formula, symmetry, case, theory, remark, result, experiment
intermetallic Gd3Pb7, Cmmm, with the lattice vectors of Gd3Sn7, HSEsol, -, magnetization M 2.13 μB per atom, -
SnCdAg2TeS2Se, Cm, [010] axis strained uniaxially by +2.4%, SOGGA, -, average volume per atom 26.4 Å3/atom, -
WCo2Zn, P4/mmm, -, DFT (LDA), -, average volume per atom 11.7 Å3/atom, -
intermetallic Rh2CoPb, I4/mmm, -, vdW-DF2, -, E_form 0.19 eV/atom, -
tin platinum selenide Sn2PtSe6, P-3m1, -, BEEF-vdW, doubtful: the gap is so narrow that the bands may be inverted, hole effective mass m_h* harmonically averaged over directions 1.290 m₀, -
Hf4TaNbSe6Te6, P1, -, rVV10, -, unit-cell parameter a 7.606 angstrom; unit-cell parameter b 7.629 angstrom; lattice parameter c 10.08 angstrom; density 7.415 g/cc; ⟨d_NN⟩ 2.729 angstrom, -
HfTiGe2O8, Imm2, +1.5% biaxial strain in the (001) plane, BEEF-vdW, -, average volume per atom 11.1 Å3/atom, -
indium aluminum antimonide InAl2Sb3, Imm2, "[010], [100] shear strain component = +1.5%", DFT (PBEsol), without LO-TO splitting, highest optical phonon frequency at Γ 307 cm^-1, -
ordered Mg0.5Zn0.5La2Ag, R-3m, -, PET-OMat-S (machine-learned potential), -, shear modulus (VRH average) 12.15 GPa; VRH-averaged elastic modulus E 33.36 GPa; elastic stiffness coefficient c11 65.76 GPa; elastic stiffness coefficient c12 37.99 GPa; elastic stiffness coefficient c13 26.79 GPa; elastic stiffness coefficient c33 77.41 GPa, -
hafnium ruthenium nitride HfRu3N4, C2/m, -, vdW-DF-cx, -, density of states N(E) averaged over approximately E_F ± 0.2 eV 0.641 states/eV per atom, -
magnesium lead zinc selenide MgPbZn2Se4, I-42m, -, DFT (PBEsol), without LO-TO splitting, highest optical phonon frequency at Γ 296 cm^-1, -
gamma-Ge3N4, -, under biaxial strain of -2.4% in the (110) plane, r²SCAN50, -, strong-absorption onset (α = 10 μm⁻¹) 7.826 eV; optical reflectivity at a wavelength of 589 nm 12.97 %; RI at 589 nm 2.125; imaginary refractive index (589 nm) 0.000; RI at 193 nm 2.412; imaginary refractive index (193 nm) 0.003, unstrained Ge3N4 (Fd-3m): refractive index 2.4 (Brillouin scattering combined with laser ultrasonics)
SrCaBi4O8, Cm, -, HSE06+D3, -, average volume per atom 18.1 Å3/atom, -
CuNiPdY3Si3, P-6, under biaxial strain of -2.4% in the (0001) plane, HISS, -, calculated bandgap energy 0.00 eV, -
intermetallic Fe3Mn2Pt4Au3, P2/m, -, DFT (r2SCAN), -, magnetization M 1.03 μB per atom, -
uranium copper arsenide UCuAs2, P4/nmm, -, DFT (r2SCAN), -, average volume per atom 19.0 Å3/atom, -